- monoclinic EuI3O9 (space group #14): CHGNet 0.3.0 (machine-learned potential) volume 16 Å^3/atom
- orthorhombic ordered GaSe0.25S0.75 (space group #65): r2SCAN volume 18 Å^3/atom
- Li2SrAsP (space group I4mm): SCAN0 volume 19 Å^3/atom
- orthorhombic MgB4 (space group #62), +1.2% isotropic strain within the (001) plane: r2SCAN volume 9 Å^3/atom; vs measured: unstrained MgB4 (Pnma): volume = 9.04 Å³/atom (diffraction)
- tetragonal Ta5Mn4Ni (space group #123), +3% isotropic strain within the (001) plane: GAM volume 15 Å^3/atom
- Sr2Au4AgSn3 (space group P-4m2), -1% biaxial strain in the (001) plane: PBEsol volume 24 Å^3/atom
- tetragonal RuAgCo2Al4 (space group #139): r2SCAN volume 13 Å^3/atom
- rhombohedral ordered InAs0.2Sb0.8 (space group #160), +4.5% isotropic strain within the (0001) plane: r2SCAN volume 36 Å^3/atom
- rhombohedral Sr2SbTaO6 (space group #148), pressurized to 6 GPa: PBEsol volume 14 Å^3/atom
- monoclinic SnPt2Se6 (space group #12), uniaxial strain ε = +0.5% along [010]: r2SCAN+D3(BJ) volume 23 Å^3/atom
- tetragonal Sr2Ca2Bi2Se (space group #139): r2SCAN+rVV10 volume 36 Å^3/atom
- cubic WRu (space group #221): mBEEF volume 15 Å^3/atom
- rhombohedral HgCd3TeSe3 (space group #160): HSE06 volume 31 Å^3/atom
- Pd3In (space group Pm-3m), +1.2% biaxial strain in the (110) plane: r2SCAN volume 16 Å^3/atom
- monoclinic Hf4ZrS8Te2 (space group #12), pressurized to 2 GPa: rev-vdW-DF2 volume 23 Å^3/atom
- TaWMo2S8 (space group Cm): GFN1-xTB (tight binding) volume 17 Å^3/atom
- tetragonal ordered PtIn0.2Al0.8 (space group #123): HSE06 volume 15 Å^3/atom
- cubic LaO2 (space group #225): HSEsol volume 15 Å^3/atom
- trigonal Mg2SiS4 (space group #164): PBEsol volume 20 Å^3/atom
- monoclinic PtZr2Se3Te2S (space group #8): r2SCAN+D3(BJ) volume 27 Å^3/atom
- monoclinic AlNbO4, uniaxial strain ε = +0.8% along [010]: PBEsol volume 12 Å^3/atom
- TaTiSi (space group P4/nmm): HISS volume 16 Å^3/atom
- rhombohedral Sr3Sb2O8 (space group #166), +1% isotropic strain within the (0001) plane: PBEsol volume 16 Å^3/atom
- δ-TaNi3, -0.5% isotropic strain within the (001) plane: PBEsol volume 12 Å^3/atom; vs measured: unstrained TaNi3 (Pmmn): volume = 12.22 Å³/atom (diffraction)